## Zr3Co3In in Cmcm
r2SCAN results
mass density: 7.99 g/cc
energy relative to competing phases: 135 meV atom⁻¹
cohesive energy of the solid: 5.01 eV atom⁻¹
DOS(EF): 0.61 per eV per atom

## In₂Te₂S in Imm2
r2SCAN results
shear modulus: 12 GPa
elastic modulus: 30 GPa

## ZrPd₆Cu intermetallic in P4/mmm
r2SCAN, from the optical spectrum results
intraband plasma frequency: 4.33 eV

## ZnSc2S4 in Fd-3m
full matrix elements in PBEsol, on HSE06's bands results
μp (full-matrix-element calculation): 48 cm2/V·s

## Cd₂Sn₂Sb₃P in C2
Boltzmann equation in the hybrid HSE06 results
HSE06 BTE fraction of phonon thermal conductivity arising from intermode tunneling at 300 K: 1.09 %
avg. phonon linewidth/frequency (300 K, BTE, HSE06): 1.35 %

## Lu₃AlO₆ (lutetium aluminum oxide) in R3̄
r2SCAN results
V/N: 12 Å3/atom

## RbCO in I4/mmm
DD-r2SCANH with spin-orbit coupling results
calculated Eg: 5.3 eV

## Sc2InO in P63/mmc, temperature: 300, grain: 20
Boltzmann equation in r2SCAN results
remark: without scattering by electrons; metallic, and in good metals electrons carry most of the heat; the lattice part leaves out scattering by electrons, so may be too high
BTE-calculated mean phonon thermal conductivity κph at 300 K using the r²SCAN functional: 9.96 W/mK
r2SCAN BTE phonon thermal conductivity κph in the direction of poorest heat conduction at 300 K: 7.25 W/mK
highest-to-lowest directional ratio of lattice thermal conductivity κl at 300 K obtained by solving the BTE with r2SCAN force constants: 1.56
r2SCAN orientationally averaged lattice thermal conductivity κ_lat for 20 nm grains at 300 K: 4.23 W/mK

## In₅P₃Te₃ in Pmm2
r2SCANh results
magnetic moment: 0.0 μB per atom

## NiAl₂ intermetallic in I4/mmm
anisotropic Eliashberg theory in r2SCAN results
Tc (anisotropic Eliashberg, r2SCAN, any SOC correction included): 0.0 K

## Cu₃AsSe₄ in Pmn2₁
r2SCANh results
calculated Eg: 0.2 eV
expt.: Cu3AsSe4 (I-42m): band gap = 0.88 eV (298 K)

## MgCdZn₂Te₄ (magnesium cadmium zinc telluride) in I4̄2m
derived from AMSET without the carriers' screening of phonons (r2SCAN's bands fitted to HSE06's, with spin-orbit coupling), and from the phonons' Boltzmann equation (r2SCAN) results
p-type zT_max at 900 K with κ_lat extrapolated from 300 K: 0.544

## ThCr2Si2-type BaCo2As2 in I4/mmm
r2SCAN results
magnetic moment: 0.0 μB per atom

## chalcopyrite magnesium silicon arsenide in I4̄2d, temperature: 300
Boltzmann equation in PBEsol results
mean κL at 300 K (BTE, PBEsol): 11.41 W/mK
smallest principal value of the PBEsol BTE lattice thermal conductivity tensor at 300 K: 10.82 W/mK
κL,max/κL,min at 300 K from the PBEsol phonon BTE: 1.08
PBEsol-BTE average phonon linewidth normalized by frequency at 300 K: 0.71 %
κC/(κP + κC) at T = 300 K (PBEsol phonon BTE): 1.13 %

## cubic strontium titanate
r2SCAN results
calculated Eg: 2.2 eV
expt.: band gap = 3.2 eV (powder, photoelectrochemical photocurrent spectrum)

## BiGeTe3 in P-31m
r2SCAN results
e-ph coupling parameter for 0.1 doped holes per atom using the r²SCAN functional: 0.19
logarithmic average phonon frequency ω_log at 0.1 holes per atom in r2SCAN: 6.0 meV
superconducting critical temperature Tc at a hole doping of 0.1 per atom (anisotropic theory, r2SCAN): 0.0 K
superconducting Tc at 0.1 holes/atom (r2SCAN): 0.0 K